First-principles data

Task: estimate the DFT-PBEsol result for Nb2Rh9Zn [P4/mmm].
Answer: bulk modulus B_0 263 GPa

Q: What does PET-OMat-S (machine-learned potential) give for CdHg4Se3STe [#20]?
A: The bulk modulus B_0 is 41 GPa.

Task: estimate the PET-OMAD-S (machine-learned potential) result for Ga2SiTe [#122].
Answer: bulk modulus B_0 51 GPa

Q: What does PET-OMat-S (machine-learned potential) give for ZrTi2Ir [#40] (remark: doubtful: the cell is unstable against strain in DFT)?
A: The bulk modulus B_0 is 155 GPa.

Q: What does PET-OMat-S (machine-learned potential) give for AuIn3 [#59] (remark: doubtful: it relaxed to a cell whose proportions differ from the given one's by over 8%)?
A: The bulk modulus B_0 is 38 GPa.

Q: What does MEAM (force field) give for FeCo3Ni3 [#160]?
A: The bulk modulus B_0 is 213 GPa.

Q: What does PET-OMAD-S (machine-learned potential) give for NbMoO4 [#119]?
A: The bulk modulus B_0 is 201 GPa.

Q: What does DFT-PBEsol give for CdZn5Se4TeS [P3]?
A: The bulk modulus B_0 is 62 GPa.

Measurements on CaV2O6 (C2/m) find a bulk modulus of 49.1 GPa (powder, high-pressure synchrotron X-ray diffraction).
Task: estimate the PET-OMAD-S+D3(BJ) (machine-learned potential) result for CaV2O6 [C2/c].
Answer: bulk modulus B_0 34 GPa

Task: estimate the DFT-PBEsol result for Fe4CoAl [#123].
Answer: bulk modulus B_0 197 GPa

Q: What does EAM (force field) give for Ag7Cu2 [#12]?
A: The bulk modulus B_0 is 110 GPa.

Q: What does DFT-PBEsol give for Cu2HfSSe2 [#12]?
A: The bulk modulus B_0 is 58 GPa.

Q: What does PET-OMat-S (machine-learned potential) give for CoNi3Cu2 [#99]?
A: The bulk modulus B_0 is 180 GPa.

Task: estimate the PET-MAD-S 1.6 (machine-learned potential) result for GaAl4B3P8 [#8].
Answer: bulk modulus B_0 98 GPa

Q: What does DFT-r2SCAN give for Cs4K4Te3Se [#107]?
A: The bulk modulus B_0 is 14 GPa.

Task: estimate the DFT-PBEsol result for Zr4ZnSb [#124].
Answer: bulk modulus B_0 113 GPa

Q: What does DFT-HSE06 give for Ca3PbGe2O8 [#5]?
A: The bulk modulus B_0 is 92 GPa.

Task: estimate the SevenNet-l3i5 (machine-learned potential) result for MgZnIn4Si2N8 [#38].
Answer: bulk modulus B_0 150 GPa

Task: estimate the DFT-PBEsol result for V2Mo5 [#12].
Answer: bulk modulus B_0 259 GPa

Task: estimate the SevenNet-0 (machine-learned potential) result for Zr2Ir3Ni3 [#47].
Answer: bulk modulus B_0 201 GPa

Task: estimate the PET-OMat-S (machine-learned potential) result for Ca3AuIn3Ge2 [P-62m].
Answer: bulk modulus B_0 51 GPa

Q: What does MACE-MPA-0 (machine-learned potential) give for ScZr3O [#221]?
A: The bulk modulus B_0 is 106 GPa.

Task: estimate the PET-MAD-S 1.6 (machine-learned potential) result for LaAu2GaSi [#129].
Answer: bulk modulus B_0 102 GPa

Task: estimate the DFT-r2SCAN result for Mo4CrW3Mn4Al4 [#215] (remark: not the ground state; doubtful).
Answer: bulk modulus B_0 162 GPa

Task: estimate the DFT-r2SCAN result for Fe2CoPt7Ni4 [#99].
Answer: bulk modulus B_0 229 GPa

Q: What does PET-MAD-S 1.6 (machine-learned potential) give for MgPb3SnS5 [#160]?
A: The bulk modulus B_0 is 59 GPa.

Q: What does DFT-PBEsol give for Co11Cu3 [#187]?
A: The bulk modulus B_0 is 222 GPa.

Task: estimate the DFT-PBEsol result for PtAuCuIn [I-4m2].
Answer: bulk modulus B_0 171 GPa

Task: estimate the PET-OMat-S (machine-learned potential) result for Fe5NiAl6 [#65].
Answer: bulk modulus B_0 166 GPa

Q: What does DFT-PBEsol give for Ti3HfCN3 [Amm2]?
A: The bulk modulus B_0 is 280 GPa.

Q: What does PET-OMAD-S (machine-learned potential) give for HfSi4Ge2C7 [#8]?
A: The bulk modulus B_0 is 188 GPa.

Q: What does MACE-MPA-0 (machine-learned potential) give for CrFeCoGa [F-43m]?
A: The bulk modulus B_0 is 171 GPa.